{"formula": "SrCaZr₈(PO₄)₁₂", "sg": "P1̄, no. 2", "xc": "r²SCAN", "cell volume per atom [Å³ per atom]": 14.7}
{"formula": "Rb₃Tl(SeO₄)₂", "sg": "P3̄m1, no. 164", "xc": "r²SCAN", "cell volume per atom [Å³ per atom]": 19.4}
{"formula": "Cu₂TiV₃(PO₄)₆", "sg": "P1, no. 1", "xc": "r2SCAN+U", "cell volume per atom [Å³ per atom]": 12.0}
{"formula": "(NH₄)₂Cd₃(SO₄)₃(OH)₂·2H₂O", "sg": "Cmc2₁, no. 36", "xc": "r2SCAN+rVV10", "cell volume per atom [Å³ per atom]": 9.6, "expt.": "volume = 9.87 Å³/atom (296 K, diffraction)"}
{"formula": "Na₂LiMnF₆", "sg": "P2₁/c, no. 14", "xc": "r2SCAN+U", "cell volume per atom [Å³ per atom]": 11.1}
{"formula": "Ta₃V₈W", "sg": "P3m1, no. 156", "xc": "r²SCAN", "cell volume per atom [Å³ per atom]": 14.7}
{"formula": "ZnNi₄O₆", "sg": "Cmcm, no. 63", "xc": "r2SCAN+U", "cell volume per atom [Å³ per atom]": 9.3}
{"formula": "LaNi₅Ga₂", "sg": "Immm, no. 71", "xc": "r²SCAN", "cell volume per atom [Å³ per atom]": 14.6}
{"formula": "SmCuW2O8", "sg": "P-1", "xc": "r²SCAN", "cell volume per atom [Å³ per atom]": 13.0, "expt.": "volume = 12.82 Å³/atom (diffraction)"}
{"formula": "C8H16N2O4", "sg": "P21/c", "xc": "r2SCAN+rVV10", "cell volume per atom [Å³ per atom]": 7.9}
{"formula": "RbSrNbSe4", "sg": "P21/m", "xc": "r2SCAN+rVV10", "cell volume per atom [Å³ per atom]": 32.3}
{"formula": "RbLuFeO3", "sg": "Cmcm", "xc": "r2SCAN+U", "cell volume per atom [Å³ per atom]": 16.7}
{"formula": "Pd₇SnBi₂As₂", "sg": "I4/mmm, no. 139", "xc": "r²SCAN", "cell volume per atom [Å³ per atom]": 19.9}
{"formula": "SrCo(SO₄)₂", "sg": "R3̄, no. 148", "xc": "r2SCAN+U", "cell volume per atom [Å³ per atom]": 11.8}
{"formula": "Mn₃B₄", "sg": "Immm, no. 71", "xc": "r²SCAN", "cell volume per atom [Å³ per atom]": 8.1, "expt.": "volume = 8.24 Å³/atom (diffraction)"}
{"formula": "Ce₂Te₇O₁₇Cl₂", "sg": "P2/c, no. 13", "xc": "r²SCAN", "cell volume per atom [Å³ per atom]": 17.7, "expt.": "volume = 17.18 Å³/atom (100 K, diffraction)"}
{"formula": "Rb2TiP2", "sg": "Ibam", "xc": "r2SCAN+rVV10", "cell volume per atom [Å³ per atom]": 31.3}
{"formula": "HfZrCoAs", "sg": "P2₁/m, no. 11", "xc": "r²SCAN", "cell volume per atom [Å³ per atom]": 17.4}
{"formula": "BaZn₂GaGe", "sg": "I4mm, no. 107", "xc": "r²SCAN", "cell volume per atom [Å³ per atom]": 21.7}
{"formula": "Ni4Rh", "sg": "I4/m", "xc": "r²SCAN", "cell volume per atom [Å³ per atom]": 11.3}
{"formula": "C₁₃H₁₃BrCuN₂O₂", "sg": "P1̄, no. 2", "xc": "r2SCAN+rVV10", "cell volume per atom [Å³ per atom]": 9.8}
{"formula": "Tl₂NiTiO₆", "sg": "C2/m, no. 12", "xc": "r2SCAN+U", "cell volume per atom [Å³ per atom]": 11.6}
{"formula": "LaMg₂Al₂", "sg": "I4/mmm, no. 139", "xc": "r²SCAN", "cell volume per atom [Å³ per atom]": 24.2}
{"formula": "MnCuGa2", "sg": "P4/mmm", "xc": "r²SCAN", "cell volume per atom [Å³ per atom]": 13.5}